Calculated properties

[hybrid DFT (HSE06)] Ca10MgCd in I4/mmm: computed band gap = 0.0 eV
[N12] Sn3SeTe2 in C2/m, #12: computed band gap = 0.0 eV
[optB88-vdW] HfSn3S5Se3 in R3m: mean electron effective mass = 0.43 electron masses
[DFT (r2SCAN)] orthorhombic OsB2 in Pmmn, at 1.5 GPa: volume = 9 Å³ per atom [expt.: OsB2 (Pmmn) at ambient pressure: volume 9.14 Å³/atom (diffraction)]
[MACE-MPA-0 (machine-learned potential)] Y2AgSn in Amm2 (remark: without LO-TO splitting): highest zone-center phonon frequency = 145 cm⁻¹
[r²SCAN+D3(BJ)] antiperovskite Ca3SnO, +1.5% (110) biaxial strain: volume = 22 Å³ per atom [expt.: unstrained Ca3SnO (Pm-3m): volume 22.59 Å³/atom (diffraction)]
[DFT-PBEsol] α-TiPt, uniaxial strain ε = +1.5% along [001] (remark: without LO-TO splitting): highest zone-center phonon frequency = 259 cm⁻¹
[DFT (r2SCAN)] WAlO4 in Cmmm, +3.6% biaxial strain in the (010) plane: longest distance from Al to its first shell of neighbours = 1.984 Å, strain normal to the (010) plane = -1.985 %
[DFT (r2SCAN)] Hf3Ru3BP2 in P-62m, #189: density of states within about 0.2 eV of the Fermi level = 0.380 states/eV per atom
[MACE-MPA-0 (machine-learned potential)] KNa2BiBr6 in R3, -0.8% biaxial strain in the (0001) plane (remark: without LO-TO splitting): highest zone-center phonon frequency = 161 cm⁻¹
[DFT-PBEsol] RuPdNi2Si8 in P4/mmm, #123 (remark: doubtful): density of states within about 0.4 eV of the Fermi level = 0.249 states/eV per atom
[DFT (r2SCAN)] KTlPb2Cl6 in R3, #146, +3% equibiaxial strain in (10-10), other strain components zero: lowest optical phonon at the zone centre (negative if imaginary) = 33.53 cm⁻¹, mean electronic relative permittivity = 3.365, long-wavelength refractive index (mean over directions) = 1.835
[hybrid DFT (HSE06)] La2Sc3P4As in Imm2, #44: computed band gap = 0.0 eV
[r²SCAN-L] NbNi3 in Pm-3n, #223: volume = 12 Å³ per atom [expt.: NbNi3 (Pmmn): volume 12.32 Å³/atom (diffraction)]
[r²SCAN+SOC] TiV2Ga4 in I4/mmm, #139: formation energy = -0.4 eV per atom
[DFT (r2SCAN)] ZnAlAsSe in R3m, #160: density = 4.488 g/cm³, mean distance to the nearest neighbour = 2.432 Å, lattice constant a = 4.010 Å, lattice constant c = 19.63 Å, mean distance from the Al site to its 4 nearest neighbours = 2.441 Å
[DFT (r2SCAN)] BN in F-43m, -1.5% uniaxial strain along [111], other dimensions held: mean distance to the nearest neighbour = 1.543 Å, shortest distance from N to its first shell of neighbours = 1.543 Å, longest distance from N to its first shell of neighbours = 1.562 Å
[DFT-PBEsol] MgHg4Se5 in I-4m2: computed band gap = 0.0 eV
[DFT-PBEsol] Fr2LuAgI3Br3 in Fmm2: hole mass (harmonic mean over directions) = 0.512 m_e, highest zone-centre vibration of the computed cell = 165.5 cm⁻¹
[AM05] Ga4P3Sb in I-42m: computed band gap = 0.9 eV
[rVV10] Sn4SSe7 in P3m1, #156 (remark: doubtful: the gap is so narrow that the bands may be inverted): hole mass (harmonic mean over directions) = 0.550 m_e
[DFT-PBEsol] TiAg4Al in Cmmm: elastic Debye temperature = 247.6 K
[DFT (r2SCAN)] YNiAs in P-6m2: density of states within about 0.2 eV of the Fermi level = 0.469 states/eV per atom, mean Fermi velocity = 4.452 10⁵ m/s, Drude plasma energy (mean over directions) = 3.927 eV, Drude plasma energy (in the basal plane) = 4.020 eV, Drude plasma energy (along c) = 3.734 eV, resistivity times mean free path, ρλ (mean over directions) = 16.46 10⁻¹⁶ Ω m²
[PBEsol+DMFT] epsilon-Co3N: largest lasting moment of a d shell in the paramagnet = 0.519 μB, largest instantaneous moment of a d shell = 1.554 μB, mass enhancement of the quasiparticles = 2.070